Simulation summary

crystal  symmetry  system  theory  result  experimental value
Hf2Zr5NbN8  P2/m, #10  -  BEEF-vdW  density of states within about 0.4 eV of the Fermi energy 0.328 states/eV per atom  -
D03 Fe3Ga  Fm-3m  -  r²SCAN+rVV10  density of states within about 0.4 eV of the Fermi energy 0.744 states/eV per atom; spin polarization ratio near the Fermi energy -55.42 %; highest spin magnetic moment among all atomic sites 2.703 μ_B  ordered moment 2.5 μB (for Fe)
MgRuIrSn  F-43m, #216  -  SCAN+rVV10  density of states within about 0.4 eV of the Fermi energy 0.434 states/eV per atom  -
Y4PtGa3  P1, #1  point defect Pt_i⁰, supercell of 32 atoms  HISS  density of states within about 0.4 eV of the Fermi energy 0.521 states/eV per atom  -